Simulation summary

YBa2O4 (I4/mmm), cell parameters taken from Ba2InO4 by vdW-DF2 → DOS within ~0.2 eV of E_F 1.412 states/eV per atom
ZrCuY3S7 (P63mc) by DFT-PBEsol → formation energy per atom -1.7 eV/atom
T′-CuLa2O4 (I4/mmm), -0.75% equibiaxial strain in (100) by DFT (LDA) → atomic volume 14 Å^3/atom [observed: unstrained CuLa2O4 (Cmce): volume = 13.63 Å³/atom (diffraction)]
Ti3ScN4 (Pm-3m) by OFR2 → DOS within ~0.2 eV of E_F 0.406 states/eV per atom
SnC (P42/mnm) by DFT (r2SCAN) → atomic volume 17 Å^3/atom
Mo2WNb (P4/mmm) by DFT-PBEsol (remark: without LO-TO splitting) → highest-frequency Γ mode without LO–TO splitting 274 1/cm
W2Pd2TiHf (Imm2), +2.25% [010] uniaxial strain, lateral dimensions fixed by DFT (r2SCAN) → softest optical mode frequency at q = 0 (negative if unstable) -33.11 1/cm
Ir3Fe (P63/mmc) by SCAN (remark: not the ground state) → magnetization M 0.8 Bohr magnetons per atom
RaNiBr6 (R-3m) by SOGGA (remark: without LO-TO splitting) → highest-frequency Γ mode without LO–TO splitting 258 1/cm
ZrSn3S6Se2 (R-3m) by DFT (r2SCAN) → crystallographic density D_x 4.462 g/cm³, average nearest-neighbor distance 2.609 Å, unit-cell edge length a 7.537 Å, c-axis lattice parameter 18.10 Å, mean bond length between the Zr site and its 6 nearest neighbours 2.596 Å
Hg3MgTe4 (P-43m) by AM05 → formation energy per atom -0.3 eV/atom
AlYLi2SeS3 (Pm), cell parameters taken from Li2YScSeS3 by DFT-PBEsol → low-frequency dielectric constant 26
CdZnCa2Ba2S6 (Amm2) by DFT-PBEsol → orientationally averaged effective hole mass (harmonic average) 0.567 m_e, Γ-point frequency of the computational cell's topmost phonon branch 312.5 1/cm
AlAgMg2 (P63/mmc) by DFT-PBEsol → softest optical mode frequency at q = 0 (negative if unstable) 50.74 1/cm
MnLaSbO6 (P312), -1% equibiaxial strain in (10-10) by DFT-PBEsol → softest optical mode frequency at q = 0 (negative if unstable) 120.8 1/cm
wolframite TaInO4 (P2/c), uniaxial strain ε = +0.5% along [010] by DFT (r2SCAN) → unit-cell edge length a 4.830 Å, b-axis lattice constant 5.828 Å, c-axis lattice parameter 5.165 Å, crystallographic density D_x 8.220 g/cm³, average nearest-neighbor distance 1.963 Å, smallest first-neighbour distance of tantalum 1.892 Å [observed: TaInO4 (P2/c): a = 4.829, b = 5.779, c = 5.159 Å (powder XRD, on the paper's own axes)]